DFT results

formula, space group, measured, method, remark, result
Ca2CoSi2O7, P-421m, "ordered moment 3.1 μB (melilite (averaged tetragonal structure), single crystal, for Co, 2 K, single-crystal neutron diffraction)", r²SCAN, -, site magnetic moment (max.) 2.44 μ_B; J_s 0.00 T; min(E_non-FM) − E_FM -6 meV per magnetic atom
O₄SnV, "I4₁md, tetragonal", -, r²SCAN, -, site magnetic moment (max.) 0.82 μ_B; J_s 0.00 T; min(E_non-FM) − E_FM -2 meV per magnetic atom
Cu₂O₂Tl, "Imma, orthorhombic", -, r²SCAN, -, site magnetic moment (max.) 0.58 μ_B; J_s 0.00 T; min(E_non-FM) − E_FM -6 meV per magnetic atom
ZrMn2, P63/mmc, -, r²SCAN, -, site magnetic moment (max.) 3.40 μ_B; J_s 0.00 T; magnitude of the spin polarization at the Fermi level 0.00 %; min(E_non-FM) − E_FM -150 meV per magnetic atom
CeScSi-type GdGeTi, -, "saturation moment per atom 2.333 μB (polycrystal, 10 K, saturation magnetisation)", r²SCAN, -, site magnetic moment (max.) 7.31 μ_B; J_s 1.63 T; magnitude of the spin polarization at the Fermi level 40 %; min(E_non-FM) − E_FM 50 meV per magnetic atom
Cu₇Ni₅, "Cmmm, orthorhombic", -, r²SCAN, the magnetic order is undecided, site magnetic moment (max.) 0.59 μ_B; J_s 0.20 T; magnitude of the spin polarization at the Fermi level 49 %; min(E_non-FM) − E_FM 2 meV per magnetic atom
Se₄Ti₃, "P6₃/m, hexagonal", -, r²SCAN, -, site magnetic moment (max.) 0.60 μ_B; J_s 0.00 T; magnitude of the spin polarization at the Fermi level 9 %; min(E_non-FM) − E_FM -5 meV per magnetic atom
F₄₄HfPa₄Sr₇, "P1, triclinic", -, r²SCAN, the magnetic order is undecided, site magnetic moment (max.) 0.58 μ_B; J_s 0.03 T; min(E_non-FM) − E_FM 0.0 meV per magnetic atom
MnUZn₂, "P2₁/m, monoclinic", -, r²SCAN, -, site magnetic moment (max.) 0.84 μ_B; J_s 0.05 T; magnitude of the spin polarization at the Fermi level 29 %
NiS₈Ti₄, "C2/m, monoclinic", -, r²SCAN, -, site magnetic moment (max.) 0.98 μ_B; J_s 0.00 T; magnitude of the spin polarization at the Fermi level 0.00 %; min(E_non-FM) − E_FM -7 meV per magnetic atom
Be₃₅MoSe₃₆, "Cm, monoclinic", -, r²SCAN, the magnetic order is undecided, site magnetic moment (max.) 1.30 μ_B; J_s 0.02 T; min(E_non-FM) − E_FM 0.0 meV per magnetic atom
Cr₂Cu₅O₁₀, "P1̄, triclinic", -, r2SCAN+U+rVV10, -, site magnetic moment (max.) 0.68 μ_B; J_s 0.00 T; min(E_non-FM) − E_FM -76 meV per magnetic atom
BaMn₈O₁₆, "P2/c, monoclinic", -, r2SCAN+U, -, site magnetic moment (max.) 3.22 μ_B; J_s 0.00 T; min(E_non-FM) − E_FM -3 meV per magnetic atom
Li3TiV2O6, C2/m, -, r²SCAN, -, site magnetic moment (max.) 1.60 μ_B; J_s 0.00 T; magnitude of the spin polarization at the Fermi level 0.00 %; min(E_non-FM) − E_FM -90 meV per magnetic atom
Ni₄PdPt₃, "P4mm, tetragonal", -, r²SCAN, -, site magnetic moment (max.) 1.03 μ_B; J_s 0.53 T; magnitude of the spin polarization at the Fermi level 61 %; min(E_non-FM) − E_FM 6 meV per magnetic atom
scandium chromite, "R3c, rhombohedral", "ScCrO3 (Pnma): ordered moment 2.7 μB (for Cr, at 1.5 K, by neutron diffraction, on a powder)", r²SCAN, -, site magnetic moment (max.) 2.34 μ_B; J_s 0.00 T; min(E_non-FM) − E_FM -11 meV per magnetic atom
Al₆MnSi₂, "P6̄2m, hexagonal", -, r²SCAN, -, site magnetic moment (max.) 1.72 μ_B; J_s 0.00 T; magnitude of the spin polarization at the Fermi level 0.00 %; min(E_non-FM) − E_FM -14 meV per magnetic atom
CaCrMg₁₄O₁₆, "Pmmm, orthorhombic", -, HSE, the magnetic order is undecided, site magnetic moment (max.) 3.07 μ_B; J_s 0.15 T; min(E_non-FM) − E_FM 0.0 meV per magnetic atom
MnIn8Ga7Al16O48, C2, -, r²SCAN, the magnetic order is undecided, site magnetic moment (max.) 3.16 μ_B; J_s 0.05 T; min(E_non-FM) − E_FM 0.0 meV per magnetic atom
FeZrCl6, P-31c, -, r2SCAN+rVV10, -, site magnetic moment (max.) 3.54 μ_B; J_s 0.00 T; min(E_non-FM) − E_FM -1 meV per magnetic atom
ScFeAl, Amm2, -, r²SCAN, -, site magnetic moment (max.) 2.53 μ_B; J_s 0.41 T; magnitude of the spin polarization at the Fermi level 16 %; min(E_non-FM) − E_FM 4 meV per magnetic atom
GeMn₂Ru, "F4̄3m, cubic", -, r²SCAN, -, site magnetic moment (max.) 3.52 μ_B; J_s 0.00 T; magnitude of the spin polarization at the Fermi level 0.00 %; min(E_non-FM) − E_FM -113 meV per magnetic atom
NdSbSc, "I4/mmm, tetragonal", -, r2SCAN+rVV10, 4f moments left out, site magnetic moment (max.) 0.52 μ_B; J_s 0.00 T; magnitude of the spin polarization at the Fermi level 0.00 %; min(E_non-FM) − E_FM -10 meV per magnetic atom
FeMoTa₄, "P4/mmm, tetragonal", -, r²SCAN, -, site magnetic moment (max.) 1.64 μ_B; J_s 0.00 T; magnitude of the spin polarization at the Fermi level 0.00 %; min(E_non-FM) − E_FM -8 meV per magnetic atom
Gd2O2Te, I4/mmm, -, r²SCAN, -, site magnetic moment (max.) 6.85 μ_B; J_s 0.00 T; min(E_non-FM) − E_FM -6 meV per magnetic atom
FeGaNiO₄, "Imma, orthorhombic", -, r²SCAN, -, site magnetic moment (max.) 3.64 μ_B; J_s 0.49 T; min(E_non-FM) − E_FM -165 meV per magnetic atom
Ni7Pt, Fm-3m, -, r²SCAN, -, site magnetic moment (max.) 0.92 μ_B; J_s 0.72 T; magnitude of the spin polarization at the Fermi level 73 %; min(E_non-FM) − E_FM 65 meV per magnetic atom
Fe9Ti3O16, P-1, -, r2SCAN+U, -, site magnetic moment (max.) 3.75 μ_B; J_s 0.08 T; min(E_non-FM) − E_FM -76 meV per magnetic atom
Al₂OsPa, "Fm3̄m, cubic", -, r²SCAN, -, site magnetic moment (max.) 0.83 μ_B; J_s 0.00 T; min(E_non-FM) − E_FM -61 meV per magnetic atom
MnO₆Si₂Zn, "C2/c, monoclinic", -, r2SCAN+U, -, site magnetic moment (max.) 4.23 μ_B; J_s 0.00 T; min(E_non-FM) − E_FM -1 meV per magnetic atom
CuEu₂H₆, "I4/mmm, tetragonal", -, r²SCAN, -, site magnetic moment (max.) 6.50 μ_B; J_s 0.00 T; magnitude of the spin polarization at the Fermi level 0.00 %; min(E_non-FM) − E_FM -9 meV per magnetic atom
CrHf₇O₃₂Zn₁₆, "C2/m, monoclinic", -, r2SCANh, the magnetic order is undecided, site magnetic moment (max.) 1.76 μ_B; J_s 0.03 T